First-principles data

## SnO2 (tin dioxide) (Cc, #9)
HSE06@PBE results
calculated energy gap: 3.9 eV
observed: SnO2 (P42/mnm): band gap 3.6 eV (bulk)

## WC-type NbN (P-6m2), -1% biaxial strain in the (11-20) plane
PBEsol results
density of electronic states g(E) within roughly 0.2 eV on either side of the Fermi level: 0.121 states/eV per atom
isotropically averaged Drude plasma energy: 1.805 eV
direction-averaged ρλ: 51.42 10⁻¹⁶ Ω m²
elastic strain energy: 5.187 meV atom⁻¹
average in-plane stress (tensile positive): -7.793 GPa
observed: NbN (Fm-3m): plasma energy 7.17 eV (film, 295 K, Drude-Lorentz fit to published optical spectra)

## PbFCl-type BaFI
PET-OMAD-S (machine-learned potential) results
elastic stiffness constant C44: 17.96 GPa
VRH Poisson's ratio: 0.307
polycrystalline longitudinal sound velocity: 2.888 km s⁻¹
transverse sound velocity v_t of the polycrystalline aggregate: 1.524 km s⁻¹
Debye temperature from elastic wave velocities: 167.1 K
observed: C44 19.2 GPa (sound velocities)

## B11 TiAu (P4/nmm)
rev-vdW-DF2 results
density of electronic states g(E) within roughly 0.2 eV on either side of the Fermi level: 0.524 states/eV per atom
⟨v_F⟩: 3.976 10⁵ m/s